PdTaNbS4Se2 [Cm, monoclinic]
functional: r2SCAN
remark: doubtful: it includes the strain energy of another functional's geometry
formation energy referenced to the C2/m phases of PdTa2S4Se2 and PdNb2S4Se2: -0.135 meV/atom

CaCu3 [R-3m, rhombohedral]
functional: PET-OMat-S (machine-learned potential)
K0: 58 GPa

SiGe3 [R3m], +3% biaxial strain in the (0001) plane
functional: r2SCAN+rVV10
strain energy: 22.58 meV/atom
average in-plane stress (σxx + σyy)/2 (tensile > 0): 5.198 GPa

lithium hexafluorosilicate (Li2SiF6) [P-31m, trigonal]
functional: PBEsol
stiffness matrix element C33: 163.8 GPa
stiffness matrix element C44: 38.02 GPa
VRH Poisson's ratio: 0.233
aggregate compressional wave velocity VP: 6.237 km s⁻¹
shear sound speed (polycrystalline): 3.679 km s⁻¹
θD^el: 579.8 K

lutetium tantalate (LuTaO4) [Cmc2_1, orthorhombic]
functional: RS-DDH
calculated bandgap: 5.75 eV

FeGaSi [F-43m, cubic], at the lattice parameters of FeGaGe
functional: PET-OMat-S (machine-learned potential)
lowest zone-center optical phonon frequency (negative if imaginary): 193.8 cm-1

Mg3N2 [P63/mmc]
functional: r2SCAN50
calculated bandgap: 5.30 eV
lab value: Mg3N2 (anti-bixbyite, Ia-3): band gap = 2.8 eV

Hf3ZrS8 [C2/m, monoclinic]
functional: PBEsol
lowest zone-center optical phonon frequency (negative if imaginary): 15.48 cm-1

SrAu2Sn [R-3m]
functional: SCAN
enthalpy of formation: -0.69 eV atom⁻¹

scheelite-type calcium molybdate [I4_1/a, tetragonal]
functional: r2SCAN50
calculated bandgap: 8.16 eV
lab value: band gap = 3.87 eV (powder, optical band gap)

TiWSi2C4 [P3m1, trigonal]
functional: r2SCAN
atomic volume: 11.6 A^3/atom

LaFe2Si [R-3m, rhombohedral]
functional: r2SCAN
DOS within ~0.2 eV of EF: 0.728 states/eV per atom
⟨vF⟩: 3.670 10⁵ m/s
spin polarization near the Fermi level: -12.55 %
largest local spin magnetic moment μ_spin: 2.170 Bohr magnetons

Al5C3N [P6_3mc, hexagonal], +2% equibiaxial strain in (0001), other strain components zero
functional: Hartree-Fock
calculated minimum direct energy gap: 8.856 eV

fluorite-type PtIn2, ε_biax = +2.4% in the (111) plane
functional: PBEsol
atomic volume: 22.0 A^3/atom
lab value: unstrained PtIn2 (Fm-3m): volume = 21.37 Å³/atom (diffraction)

NiC2N2SeS [Cm, monoclinic], +1.5% uniaxial strain parallel to [010]
functional: rVV10
remark: without LO-TO splitting
top zone-centre optical mode: 2107 cm-1

VPt [P4/mmm], -1% biaxial strain in the (001) plane
functional: LDA
calculated bandgap: 0.00 eV

rhombohedral Bi2Se3 [R-3m], -4.5% uniaxial strain along [0001]
functional: LDA
calculated bandgap: 0.00 eV
lab value: unstrained Bi2Se3 (rhombohedral alpha, R-3m): band gap = 0.35 eV

CaZn2P2 [P-3m1, trigonal], ε_biax = -3% in the (0001) plane
functional: HSE06@PBE
calculated minimum direct energy gap: 2.331 eV

TaRh5 [Cmmm, orthorhombic]
functional: HSE06
lowest zone-center optical phonon frequency (negative if imaginary): 128.4 cm-1

Nb10MnRe [I4/mmm]
functional: TM
calculated bandgap: 0.00 eV

tellurium dioxide (TeO2) [C2, monoclinic], ε_biax = +1.5% in the (100) plane
functional: r2SCAN
strain energy: 1.275 meV/atom
average in-plane stress (σxx + σyy)/2 (tensile > 0): 0.860 GPa

Cd2ZnS2Te [P3m1, trigonal]
functional: BEEF-vdW
stiffness matrix element C44: 14.57 GPa
VRH Poisson's ratio: 0.340
aggregate compressional wave velocity VP: 3.674 km s⁻¹
shear sound speed (polycrystalline): 1.811 km s⁻¹
θD^el: 199.8 K

L12 zirconium trialuminide
functional: vdW-DF3-opt2
atomic volume: 17.2 A^3/atom
lab value: ZrAl3 (I4/mmm): volume = 17.34 Å³/atom (diffraction)

ZnLa2VO6 [R-3]
functional: MS-PBEl
total magnetic moment per atom: 0.10 μB/atom